DFT results

Ba2O6SnTi (space group P4/mmm, tetragonal), constrained to the Pb2SnTiO6 lattice
functional: MS2
calculated band gap: 2.89 eV

Ge2Si (space group Imm2, orthorhombic)
functional: GW (G0W0 from PBEsol)
calculated band gap: 0.92 eV

CdSe2Zn (space group R3m, rhombohedral)
functional: GLLB-SC
calculated band gap: 1.57 eV
experiment: CdSe2Zn (alloy, F-43m): band gap 2.1 eV (experimental value quoted from Adachi's 2009 compilation)

CdMg3O8Zn4 (space group Pm, monoclinic), uniaxial [001] strain of +2%
functional: r2SCANh
calculated band gap: 2.18 eV